compound	space group	system	method	volume [Å³ per atom]	expt.
W2C	P-31m	-0.8% uniaxial strain along [0001]	DFT-r2SCAN	12.5	-
orthorhombic NaAuO<sub>2</sub>	Cmcm, orthorhombic	uniaxial [010] strain of +2%	AM05	15.6	-
tetragonal Li<sub>10</sub>SiP<sub>2</sub>Se<sub>12</sub>	P4<sub>2</sub>mc, tetragonal	uniaxial [100] strain of -1%	DFT-r2SCAN	22.4	-
YNiSb	F-43m	-	DFT-PBEsol	20.5	volume = 20.96 Å³/atom (diffraction)
tetragonal K<sub>5</sub>PdAgO<sub>2</sub>	P4/mmm, tetragonal	-	DFT-HSE06	29.6	-
tetragonal Ta<sub>2</sub>MnPt<sub>9</sub>	P4/mmm, tetragonal	-	SevenNet-l3i5 (machine-learned potential)	15.9	-
wurtz-kesterite Cu<sub>2</sub>ZnSiS<sub>4</sub>	-	-	DFT-PBEsol	17.6	Cu2ZnSiS4 (Pmn21): volume = 18.26 Å³/atom (296 K, diffraction)
tetragonal Hf<sub>2</sub>Mn	I4/mmm, tetragonal	-	rMS-RPBEl	17.6	-
tetragonal SrCo<sub>2</sub>SiGe	I4mm, tetragonal	-	DFT-PBEsol	16.4	-
GaAlAs2	Pmm2	-	PET-OMAD-S (machine-learned potential)	22.8	-
Bi2Te3-type In<sub>2</sub>Te<sub>3</sub>	-	under 2 GPa	r²SCAN+D3(BJ)	29.3	In2Te3 (F-43m) at ambient pressure: volume = 35.18 Å³/atom (diffraction)
rhombohedral In<sub>4</sub>Al<sub>3</sub>N<sub>2</sub>As<sub>5</sub>	R3m, rhombohedral	-	GFN1-xTB (tight binding)	21.4	-
Sr₃Zn₃SeTeS₄	C2	-	DFT-HSE06	24.6	-
monoclinic ordered Cd<sub>0.5</sub>Hg<sub>0.25</sub>Zn<sub>0.25</sub>Te	Pm, monoclinic	-	DFT-PBEsol	32.7	-
rhombohedral ordered Hg<sub>0.2</sub>Mg<sub>0.8</sub>Se<sub>0.4</sub>Te<sub>0.6</sub>	R3m, rhombohedral	uniaxial [11-20] strain of +0.8%	MACE-MPA-0+D3(BJ) (machine-learned potential)	30.8	-
CuInSb	I4mm	-	DFT-r2SCAN	21.7	-